Simulation summary

[DFT-LDA] tetragonal Na3SbS4 (P-421c) (remark: without LO-TO splitting): maximum zone-center phonon frequency (no LO-TO splitting) = 384 cm⁻¹
[revTPSS] La5Si3 (I4/mcm): magnetic moment = 0.00 μB per atom
[r2SCAN+D3] beta-pyrochlore RbOs2O6: mean atomic volume = 14.3 Å^3/atom; vs measured: volume 14.37 Å³/atom (300 K, diffraction)
[DFT (r2SCAN)] CsCl-type ScAl: formation energy per atom = -0.47 eV per atom
[BEEF-vdW] α-Li2IrO3 (C2/m): formation energy per atom = -1.41 eV per atom
[r2SCAN+rVV10] AgCd2GaS4 (Pmn21): cohesive energy (E_c) = 3.35 eV per atom
[HSEsol] Fe3P (I-4): mean atomic volume = 11.6 Å^3/atom
[HSE06+D3] NaAl11O17 (P63/mmc): calculated lowest direct bandgap = 6.60 eV; vs measured: band gap 6.0 eV (β-alumina)
[G₀W₀@PBE] orthorhombic SiSe2 (Ibam), after r2SCAN+rVV10 structural relaxation: calculated lowest direct bandgap = 3.53 eV
[B3LYP] cubic BaSnO3 (Pm-3m): formation energy per atom = -2.28 eV per atom
[AM05] rock-salt EuTe: bulk modulus = 37 GPa; vs measured: bulk modulus 35.7 GPa (77.6 K)
[DFT-LDA] Ti3SiC2 (P63/mmc): c33 = 386 GPa, c44 = 171 GPa, c66 = 151 GPa
[r2SCAN0] diamond-cubic Ge (Fd-3m), on the r2SCAN structure: calculated bandgap energy = 1.47 eV
[revPBE] Heusler Pd2MnSn: magnetic moment = 1.06 μB per atom; vs measured: saturation moment per atom 1.05 μB (ground state)
[rev-vdW-DF2] B20 CoSi (P213): c33 = 370 GPa, c44 = 121 GPa, c66 = 121 GPa; vs measured: C44 115.9 GPa (single crystal, 300 K)
[DFT (r2SCAN)] BaV2O5(SeO3) (Pnma): formation energy per atom = -2.33 eV per atom
[optB86b-vdW] BaMgF4 (Cmc21): bulk modulus = 59 GPa; vs measured: bulk modulus 60.65 GPa (orthorhombic, 293 K, adiabatic, Hill average of measured single-crystal constants, ultrasonic pulse)
[DFT (r2SCAN)] InAs: calculated bandgap energy = 0.05 eV; vs measured: band gap 0.36 eV (zinc blende)
[rev-vdW-DF2] EuB6 (Pm-3m): Eu spin magnetic moment m_s = 6.66 μ_B
[r2SCAN+D4] Bi2Ge3O9 (P63/m): c33 = 84.0 GPa, c44 = 31.3 GPa, c66 = 48.2 GPa
[BLYP] cubic SrTiO3 (remark: without LO-TO splitting): maximum zone-center phonon frequency (no LO-TO splitting) = 497 cm⁻¹; vs measured: highest zone-centre phonon 544 cm⁻¹ (cubic perovskite, single crystal, 300 K, infrared ellipsometry)
[vdW-DF2] hexagonal close-packed Tb (remark: 4f moments left out): Tb spin magnetic moment m_s = 0.00 μ_B; vs measured: ordered moment 9.5 μB (hcp, for Tb, neutron diffraction)
[B3LYP] orthorhombic LiGaS2: formation energy per atom = -1.23 eV per atom
[vdW-DF2] NaYbS2 (R-3m): lattice parameter a = 4.045 Å, unit-cell parameter c = 19.988 Å; vs measured: a = 3.904 Å (tabulated as the in-plane octahedron edge)
[r2SCAN0] Ta4AlC3 MAX phase: formation energy per atom = -0.67 eV per atom
[hybrid DFT (HSE06)] La3Se4 (I-43d): Debye temperature (Θ_D) = 208 K; vs measured: Debye temperature 195 K (calorimetric)
[HSEsol] BaCoF4 (Cmc21): Co spin magnetic moment m_s = 2.61 μ_B; vs measured: ordered moment 3.4 μB (for Co, 4.7 K)
[DFT (r2SCAN)] delta-YH2 (Fm-3m): mean atomic volume = 11.7 Å^3/atom; vs measured: volume 11.71 Å³/atom (diffraction)
[revPBE] NaCl-type BaSe: lattice parameter a = 6.724 Å; vs measured: a = 6.59 Å (rock salt)
[PBE+D3] corundum-type Mg4Ta2O9 (P-3c1): formation energy per atom = -2.89 eV per atom
[HSE06+D3] columbite MnNb2O6 (remark: D3 may have made this false): Mn spin magnetic moment m_s = 4.21 μ_B
[DFT (PBEsol)] LiF: electronic contribution to the dielectric constant = 2.09; vs measured: electronic permittivity 1.9 (cubic)